Simulation summary

crystal & symmetry & system & method & average volume per atom [Å³/atom] & experiment \\
\hline
Cd3Be3SSe5 & Cm & - & PBEsol & 22 & - \\
C6H4BCl3N2Se & C2/m & - & HSE06+D3(BJ) & 14 & volume = 14.43 Å³/atom (296 K, diffraction) \\
PbTe & I4/mmm & - & SCAN+rVV10 & 36 & PbTe (Fm-3m): volume = 33.61 Å³/atom (298 K, diffraction) \\
Hg$_{5}$ZnS$_{2}$Te$_{4}$ & P3m1 & - & SOGGA & 30 & - \\
Gd2Pt5Si2 & P4/mmm & - & SevenNet-0 (machine-learned potential) & 18 & - \\
SnHg2ZnTe4 & R3m & - & LDA & 35 & - \\
CoNi & R$\bar{3}$m & - & EAM (force field) & 11 & - \\
Ba$_{2}$Sr$_{2}$Se$_{3}$Te & I4/mmm & - & PET-MAD-S 1.6+D3(BJ) (machine-learned potential) & 35 & - \\
Li$_{2}$TeCl$_{6}$ & P$\bar{3}$1m & - & HSE06+D3 & 24 & - \\
C$_{8}$H$_{6}$S$_{2}$ & P2$_{1}$/c & - & r2SCAN+D4 & 12 & volume = 11.00 Å³/atom (100 K, diffraction) \\
cubic WO$_{3}$ & - & at a pressure of 5 GPa & MS-B86bl & 14 & WO3 (P21/c) at ambient pressure: volume = 13.24 Å³/atom (diffraction) \\
HfMnRhFe & P4$_{2}$22 & - & SevenNet-l3i5 (machine-learned potential) & 15 & - \\
Sc$_{4}$CoZnAlGa & R3m & - & PBEsol & 17 & - \\
Al$_{5}$P$_{2}$AsSb$_{2}$ & P1 & - & r²SCAN & 24 & - \\
SnCd$_{6}$Se$_{5}$Te$_{2}$ & R3m & - & PET-MAD-S 1.6 (machine-learned potential) & 32 & - \\
Mn$_{2}$CoPt & P4/mmm & - & PET-OMat-S (machine-learned potential) & 14 & - \\